First-principles data

* RbCd(CO3)F (P-6m2), (0001) surface, ending in CdCO3 over RbF, from the bulk band edges: DFT-HSE06 IP 7.09 eV
* BaGeF6 (R-3m, rhombohedral), F_i center: r2SCAN with HSE06 band edges E_ZPL (electron capture, initial charge 0) 5.23 eV, relaxation energy for electron capture in charge state 0 2.75 eV, photoluminescence peak energy for radiative recombination of a conduction-band electron with the defect in charge state 0 2.48 eV, emission linewidth at 300 K for electron capture by the 0 charge state 0.99 eV
* LaCoO3 (Pnma, orthorhombic): DFT-r2SCAN E_f -2.54 eV atom⁻¹ [expt.: LaCoO3 (R-3c): formation enthalpy -1232 kJ/mol (powder, 298.15 K, acid solution calorimetry)]
* CuTa2O6 (P42/mnm), (001) surface, ending in half a plane of CuO2 over TaO2: DFT-r2SCAN outward relaxation of surface Cu atoms relative to the slab center -0.36 Å, outward relaxation of surface O atoms relative to the slab center 0.13 Å
* Ca2Ir2Si(110) surface (C2/c, monoclinic), terminated by Ca over Ir: DFT-r2SCAN outward relaxation of surface Ca atoms relative to the slab center -0.15 Å
* HfO2 (P21/c), Ta migration by the vacancy mechanism, monoclinic, on Hf's site, paired with a vacancy of Hf, charge -3: DFT-r2SCAN [0 0 1] migration barrier 3.43 eV, peak energy of the highest guest-atom jump 3.43 eV, upper limit of the migration energy within the (1 0 0) plane 3.69 eV, 3D migration energy Em (upper bound) 4.37 eV
* Gd0.125Sc0.875AlO3 (Pnma, orthorhombic), random substitutional alloy: DFT-r2SCAN average volume per atom 9.4 Å^3/atom
* BiGaTeO6 (P312), (0001) surface, ending in half a plane of Bi over 3 O: DFT-r2SCAN mean tensile surface stress (τ11 + τ22)/2 -0.5 N/m
* Be2Ge2AsP3 (C2), O on As's site: r2SCAN with HSE06 band edges (remark: further charges may be stable) full width at half maximum of the emission band at 300 K for hole capture at charge -1 0.34 eV
* orthorhombic AgGaS2, Si_Ga center: DFT-HSE06 trap level Et − Ev (+/0) 2.35 eV, trap depth Ec − Et (+/0) 0.03 eV
* ZrSi2 (Cmcm), neutral Si vacancy, site 4c at 0 0.45 0.25, Si-rich: DFT-r2SCAN E_f 0.91 eV
* CaFeOSe(013) surface (Pnma, orthorhombic), terminated by O over Fe, from the bulk band edges: DFT-r2SCAN IP 4.01 eV
* InGaZnO4 (P2/m), Al on Zn's site next to N on O's site, an ordered alloy: DFT-r2SCAN lowest energy found relative to the nearest-neighbour configuration for defects 3.79 Å apart in charge state 0 0.47 eV, lowest energy found relative to the nearest-neighbour configuration for defects 3.85 Å apart in charge state 0 0.48 eV, lowest energy found relative to the nearest-neighbour configuration for defects 4.04 Å apart in charge state 0 0.29 eV, lowest energy found relative to the nearest-neighbour configuration for defects 5.02 Å apart in charge state 0 0.44 eV
* ZnCo(TeO3)Br2 (Pccn): r2SCAN+U+rVV10 monolayer thickness t (top to bottom atomic plane) 6.34 Å, bulk interlayer spacing 7.91 Å, closest atomic contact between neighboring layers 3.33 Å
* Ge3Sb4O12(100) surface (I-43d, cubic), terminated by a half layer of Ge over 2 O: DFT-r2SCAN position of filled surface states above the valence band edge 0.60 eV, depth of empty surface states below the conduction band minimum 0.76 eV, mean tensile surface stress (τ11 + τ22)/2 -0.5 N/m
* Bi2Pd(SeO3)4(10-1) surface (P2_1/c, monoclinic), terminated by a half layer of Se2O4 over O, Bi, O, SeO, PdO2, SeO, O, Bi, O, Se2O4 and O: DFT-r2SCAN outward relaxation of surface Se atoms relative to the slab center 0.02 Å
* Zn4Se3S (R3m), Se on Zn's site, site 3a at 0 0 0: DFT-HSE06 (remark: further charges may be stable) trap level Et − Ev (2+/+) 0.15 eV, trap depth Ec − Et (2+/+) 2.32 eV, trap level Et − Ev (+/0) 0.49 eV, trap depth Ec − Et (+/0) 1.98 eV, trap level Et − Ev (0/2−) 1.75 eV, trap depth Ec − Et (0/2−) 0.72 eV
* Ba5Mg18Si13 (P-62m), (11-20) surface, ending in Ba2Si over 2 Mg: DFT-r2SCAN WF 2.69 eV
* Zn2SnSiAs4(001) surface (I-4, tetragonal), terminated by a half layer of As over ZnSn, from the bulk band edges: DFT-r2SCAN IP 5.12 eV
* Li8N2Se (I41md), self-trapped electron: DFT-r2SCAN (remark: no self-trapped carrier was found) trapping energy E_trap 0.00 eV
* lithium niobate-type MgTiO3, N_O center: r2SCAN with HSE06 band edges emission linewidth at 300 K for electron capture by the 0 charge state 0.67 eV
* Ag2PO3F (C2/c, monoclinic), F_i center: r2SCAN with HSE06 band edges (remark: further charges may be stable) E_ZPL (electron capture, initial charge 0) 1.21 eV, relaxation energy for electron capture in charge state 0 0.68 eV, avg. phonon energy (e⁻ capture at q = 0) 58 meV, classical barrier for electron capture by multiphonon emission at a center of charge 0 0.10 eV, photoluminescence peak energy for radiative recombination of a conduction-band electron with the defect in charge state 0 0.53 eV, emission linewidth at 300 K for electron capture by the 0 charge state 0.52 eV
* orthorhombic La2TiO5(001) surface, terminated by O over La, from the bulk band edges: DFT-HSE06 conduction band minimum below the vacuum level 0.92 eV
* NaRhZrO4 (Imma, orthorhombic), O_i center: r2SCAN with HSE06 band edges unpaired-electron count n_unp at a net charge of 0 0.00, unpaired-electron count n_unp at a net charge of -1 1, unpaired-electron count n_unp at a net charge of -2 0.00